First-principles data

ZrNbTi2O8 [C222], +1.6% biaxial strain in the (010) plane
functional: DFT-PBE
lattice constant a: 5.639 Å
lattice constant b: 9.812 Å
lattice constant c: 5.637 Å
density: 4.343 g/cm³
mean distance to the nearest neighbour: 2.014 Å
shortest distance from Zr to its first shell of neighbours: 2.089 Å

TaNbC2 [P-6]
functional: DFT (LDA)
density of states within about 0.4 eV of the Fermi level: 0.529 states/eV per atom

Ca$_3$O$_6$S [P2$_1$/m, No. 11]
functional: rev-vdW-DF2
hole mass (harmonic mean over directions): 1.264 m_e

PbSn [P6$_3$/mmc, No. 194]
functional: PET-MAD-S 1.6 (machine-learned potential)
remark: without LO-TO splitting
highest zone-center phonon: 90 cm-1

IrLiSc$_2$ [Fm$\bar{3}$m, No. 225]
functional: DFT-PBEsol
lowest optical phonon at the zone centre (negative if imaginary): 152.9 cm⁻¹

Y₂PdCdSn₄ [P4/mmm, no. 123]
functional: DFT (LDA)
density of states within about 0.2 eV of the Fermi level: 0.455 states/eV per atom

ordered ZnS$_{0.6}$Se$_{0.4}$ [R3m, No. 160], at 1 GPa
functional: DFT-PBEsol
remark: without LO-TO splitting
highest zone-center phonon: 338 cm-1

ordered Mg$_{0.5}$Zn$_{0.5}$O [P3m1, No. 156], +3% biaxial strain in the (0001) plane
functional: GW (G₀W₀@PBE)
calculated smallest direct gap: 3.348 eV
measured: Mg0.5Zn0.5O (alloy, P63mc): band gap 4.5 eV (film)

AsCaMn$_2$P [P3m1, No. 156]
functional: MACE-MPA-0 (machine-learned potential)
bulk modulus: 62 GPa

ZrVC2 [R-3m]
functional: DFT-PBEsol
density of states within about 0.2 eV of the Fermi level: 0.433 states/eV per atom
mean Fermi velocity: 4.101 10⁵ m/s

ordered PbS$_{0.5}$Se$_{0.5}$ [R$\bar{3}$m, No. 166]
functional: DFT-PBEsol
density: 8.071 g/cm³
mean distance to the nearest neighbour: 2.982 Å
lattice constant a: 4.244 Å
lattice constant c: 20.79 Å
mean distance from the Pb site to its 6 nearest neighbours: 3.002 Å

HfSnO4 [Cmmm]
functional: DFT-PBE
lattice constant a: 6.847 Å
lattice constant b: 6.897 Å
lattice constant c: 3.223 Å
density: 7.882 g/cm³
mean distance to the nearest neighbour: 2.093 Å
shortest distance from Sn to its first shell of neighbours: 2.099 Å